Calculated properties

Zr2HfPbSi2O12 [C2]
functional: DFT (PBEsol)
formation energy: -2.65 eV/atom

(010) CoNiSi2 surface [Pmc21], slab thickness = 17.5 Å
functional: DFT (PBE)
surface energy: 2.91 J/m2

(10-10) ReRu surface [R-3m], slab thickness = 3.9 Å
functional: DFT (PBEsol)
surface energy: 3.43 J/m2

Ti12BCSi4 [P-62m]
functional: LAK
density of states within about 0.4 eV of the Fermi level: 0.493 states/eV per atom

Ba4ZrSnTi2O12 [Pmm2]
functional: r2SCAN meta-GGA
remark: doubtful: it includes the strain energy of another functional's geometry
energy of mixing from Ba2SnTiO6 and Ba2ZrTiO6 in the Amm2 structure: -9.275 meV/atom

(010) Li2GaAlO4 surface [C2/m], slab thickness = 5.7 Å
functional: HSE06@PBE
calculated smallest direct gap: 4.760 eV

NbTaTi2Si4 [Pmmm], neutral Ta vacancy, 32-atom cell, from the pure elements
functional: PET-OMAD-S (machine-learned potential)
formation energy: 1.69 eV

CaZn5 [P6/mmm]
functional: vdW-DF-cx
volume: 16.6 Å³/atom

Na5Ag3Se4 [P-43m]
functional: PET-MAD-S 1.6 (machine-learned potential)
bulk modulus: 36 GPa

2H-carborundum [P63mc], neutral antisite C on the Si sublattice, 36-atom supercell, C-rich conditions
functional: PBE+D3(BJ)
remark: doubtful: it includes the strain energy of another functional's geometry
formation energy: 3.30 eV

trigermanium tetranitride [I-43d], neutral N vacancy, 28-atom host supercell
functional: DFT (PBEsol)
calculated widest gap near the Fermi level: 0.886 eV
calculated gap between filled and empty levels: 0.000 eV

CdInAlO4 [R3m], (11-20) surface, 5.0 Å film
functional: DFT (PBE)
surface energy: 0.90 J/m2

cubic BaSnO3 [Pm-3m]
functional: DFT (PBEsol)
volume: 14.1 Å³/atom
experiment: volume = 13.87 Å³/atom (diffraction)

θ-tantalum(III) nitride, substitutional O impurity at the N site, x_O = 25%
functional: WC
density of states within about 0.4 eV of the Fermi level: 0.332 states/eV per atom

Ca4As2Se [P-6m2]
functional: DFT (PBE)
hole mass (harmonic mean over directions): 0.446 m_e

(100) LaAuSb2 surface [P4/nmm], slab thickness = 4.4 Å
functional: DFT-LDA
remark: doubtful
work function: 4.37 eV